First-principles data

Compound, Space group, Case, Theory, Result, observed
MgRh4Al3, Cmmm, -, PET-OMAD-S (machine-learned potential), shear modulus (Hill average) 97.75 GPa; Young's modulus (Hill average) 247.0 GPa; Poisson's ratio (Hill average) 0.263; longitudinal speed of sound in a polycrystal 6.166 km/s; transverse speed of sound in a polycrystal 3.495 km/s; elastic Debye temperature 487.0 K, -
orthorhombic GaAlPSb, Pmc2_1, -, PET-OMat-S (machine-learned potential), volume 25.2 Å³ per atom, -
tetragonal MnN, I4/mmm, -1% isotropic strain within the (001) plane, DFT (LDA), net magnetic moment 0.00 μB per atom, -
Ne, P63/mmc, -, r2SCAN+D3(BJ), calculated band gap 13.25 eV, "Ne (solid, Fm-3m): band gap = 21.5 eV (solid)"
LiYbCd, P-6m2, -, SevenNet-l3i5 (machine-learned potential), volume 26.0 Å³ per atom, -
tetragonal Pb3HgTe4, P4/mmm, -, DFT-PBEsol, shear modulus (Hill average) 18.22 GPa; Young's modulus (Hill average) 48.25 GPa; elastic constant C11 69.87 GPa; elastic constant C12 47.48 GPa; elastic constant C13 21.69 GPa; elastic constant C33 90.61 GPa, -
PbZnSSe, P63mc, -, MACE-MPA-0 (machine-learned potential), volume 29.2 Å³ per atom, -
α-Sr2VO4, I4/mmm, -, MVS, calculated band gap 0.00 eV, "Sr2VO4 (I4/mmm): band gap = 0.2 eV (film, optical conductivity)"